Calculated properties

Crystal & Symmetry & System & Method & Remark & Result & lab value \\
\hline
Ge$_{2}$SbGaTe$_{5}$ & P3m1 & biaxial ε$_{∥}$ = +1.6%, (0001) plane & DFT (LDA) & doubtful & density of states within about 0.2 eV of the Fermi level 0.238 states/eV per atom & - \\
LiInO$_{2}$ & Cmmm & - & DFT-PBE & - & hole mass (harmonic mean over directions) 1.067 m_e; shear modulus (Hill average) 18.28 GPa; Young's modulus (Hill average) 50.40 GPa & - \\
B8 AlAs & - & - & MS2 & - & density of states within about 0.2 eV of the Fermi level 0.149 states/eV per atom & - \\
Cd$_{2}$SeTe & R3m & biaxial ε$_{∥}$ = +2%, (0001) plane & PBE+D3(BJ) & - & lowest optical phonon at the zone centre (negative if imaginary) 28.69 cm⁻¹ & - \\
BaSrTi$_{2}$O$_{6}$ & P4mm & biaxial ε$_{∥}$ = +0.8%, (001) plane & DFT-r2SCAN & - & volume 13 Å³ per atom & - \\
In2CH2 & I-4m2 & - & DFT-r2SCAN & - & density 4.404 g/cm³; mean distance to the nearest neighbour 2.035 Å; lattice constant a 4.095 Å; lattice constant c 10.96 Å; mean distance from the In site to its 5 nearest neighbours 2.148 Å & - \\
HfZrCN & P4/mmm & - & PET-OMAD-S (machine-learned potential) & - & bulk modulus 237 GPa & - \\
Si3C5 & - & sheet, -1.6% biaxial strain in its plane & DFT-PBE & doubtful & ionization potential 4.7 eV & - \\
InGaAlP3 & Cm & +1.6% biaxial strain in the (100) plane & DFT-r2SCAN & - & volume 22 Å³ per atom & - \\
Ga$_{2}$InPAs$_{2}$ & I-4m2 & - & DFT-PBEsol & - & hole mass (harmonic mean over directions) 0.068 m_e & - \\
TiNiAl$_{2}$ & I4/mmm & uniaxially strained by +3% along [001] & MEAM (force field) & doubtful: it relaxed to a cell whose proportions differ from the given one's by over 8%; without LO-TO splitting & highest zone-center phonon frequency 389 cm⁻¹ & - \\
Ca$_{3}$Mg$_{3}$N$_{4}$ & P2/m & - & DFT-PBEsol & - & computed band gap 0.3 eV & - \\
CdZn$_{3}$O$_{4}$ & P3m1 & biaxial ε$_{∥}$ = -0.75%, (0001) plane & HSE06@PBE & - & computed smallest direct gap 1.715 eV & CdZn3O4 (alloy, P63mc): band gap 2.46 eV (film, near-band-edge luminescence) \\
PbTiO$_{4}$ & Cmmm & biaxial ε$_{∥}$ = +2.4%, (001) plane & DFT (LDA) & - & volume 12 Å³ per atom & - \\
Cd$_{2}$SnGeO$_{6}$ & R3 & lattice parameters set to Cu$_{2}$SnGeO$_{6}$ values & DFT-PBEsol & - & computed band gap 1.6 eV & - \\
TaVN$_{2}$ & P-6 & - & MACE-MPA-0 (machine-learned potential) & without LO-TO splitting & highest zone-center phonon frequency 498 cm⁻¹ & - \\